Simulation summary

[rev-vdW-DF2] V2Sn3SSe9 (space group P3m1), on the lattice of Ta2Sn3SSe9: net moment = 0.14 μB/atom
[MVS] Ag5Se2Cl (space group C2/m): mean electron mass = 0.28 m_e
[DFT-r2SCAN] Pt6Cu8SnPb (space group P-1), -1% (001) biaxial strain: longest distance from Pt to its first shell of neighbours = 2.847 Å, strain normal to the (001) plane = 1.130 %
[TASK] Ag3VTe4 (space group P-43m): mean electron mass = 3.73 m_e
[DFT-HSE06] In4SeS2 (space group R-3m), in the Bi4SeS2 lattice: density of states within about 0.2 eV of the Fermi level = 0.237 states/eV per atom
[DFT-r2SCAN] V7Rh (space group I4/mmm), -3% biaxial strain in the (001) plane: lattice constant a = 4.083 Å, lattice constant c = 12.27 Å, density = 7.460 g/cm³, mean distance to the nearest neighbour = 2.522 Å, shortest distance from V to its first shell of neighbours = 2.508 Å, longest distance from V to its first shell of neighbours = 3.124 Å
[PBEsol+DMFT] Co9ZnGa2 (space group P4/mmm), in the Cu9ZnGa2 lattice: largest lasting moment of a d shell in the paramagnet = 1.207 μB, largest instantaneous moment of a d shell = 1.699 μB, mass enhancement of the quasiparticles = 3.630
[DFT-HSE06] ZnS (space group Cmcm): mean electron mass = 0.49 m_e; vs experiment: ZnS (hexagonal (C6v)): electron mass 0.28 m_e (single crystal)
[DFT-r2SCAN] Ru2CoAgAl6 (space group Amm2), at 10 GPa: volume = 13.0 Å³/atom
[PET-MAD-S 1.6 (machine-learned potential)] V2Ir3Zn (space group P4/mmm): shear modulus (Hill average) = 85.82 GPa, Young's modulus (Hill average) = 228.4 GPa, elastic constant C11 = 348.3 GPa, elastic constant C12 = 170.2 GPa, elastic constant C13 = 170.5 GPa, elastic constant C33 = 306.0 GPa
[r2SCAN+D3(BJ)] Hf3PtS2Se6 (space group P2/m), -0.5% [010] uniaxial strain: energy relative to the unstrained cell = 0.280 meV/atom, uniaxial stress, positive in tension = -0.697 GPa
[DFT (LDA)] HfVCr2N2 (space group Amm2), in the HfVMo2N2 lattice: net moment = 0.47 μB/atom
[DFT-r2SCAN] PbHfO3 (space group Ima2), +4.5% shear deformation between [001] and [010]: hole mass (harmonic mean over directions) = 1.334 m_e, energy relative to the unstrained cell = 4.388 meV/atom, shear stress = 2.061 GPa
[DFT-r2SCAN] TlGeTe3 (space group P21/m), at 2 GPa (remark: doubtful: the cells may differ in a second way, such as a distortion that only some of them made, so their differences needn't come from the stated change): volume = 29.5 Å³/atom
[DFT (LDA)] Sr2Ti2O5 (space group Pmmm): density of states within about 0.2 eV of the Fermi level = 0.346 states/eV per atom
[DFT (LDA)] Ca5P8 (space group C2/m), -1% (001) biaxial strain: hole mass (harmonic mean over directions) = 0.532 m_e
[DFT-HSE06] Pb2FeTaO6 (space group P4/mmm), -3.6% (110) biaxial strain (remark: not the ground state): largest spin moment on one atom = 4.250 μB; vs experiment: unstrained Pb2FeTaO6 (alloy, R3m): ordered moment 3.08 μB (for Fe, 10 K, neutron powder diffraction)
[PET-OMAD-S+D3(BJ) (machine-learned potential)] C5H6N2O5 (space group P-1), at 4 GPa: volume = 7.3 Å³/atom; vs experiment: C5H6N2O5 (P-1) at ambient pressure: volume 9.51 Å³/atom (298 K, diffraction)
[DFT-PBEsol] CuCo5Ge3 (space group P6_3/mcm): volume = 11.4 Å³/atom
[PBEsol+SOC] Mn2S3 (space group R-3c): density of states within about 0.2 eV of the Fermi level = 0.549 states/eV per atom, largest spin moment on one atom = 2.123 μB, largest orbital moment on one atom, in size = 0.008 μB
[DFT-r2SCAN] tetragonal NdNbO4: net moment = 0.50 μB/atom
[PET-OMat-S (machine-learned potential)] CaPbSn4 (space group Immm): volume = 28.7 Å³/atom
[PET-MAD-S 1.6 (machine-learned potential)] ordered Zr0.25Ti0.75O2 (space group Pm), +2.4% [010] uniaxial strain: volume = 12.3 Å³/atom
[r2SCAN+D3(BJ)] BiSeI (space group P21/m), -0.5% biaxial strain in the (100) plane: volume = 35.9 Å³/atom; vs experiment: unstrained BiSeI (Pnma): volume 32.34 Å³/atom (293 K, diffraction)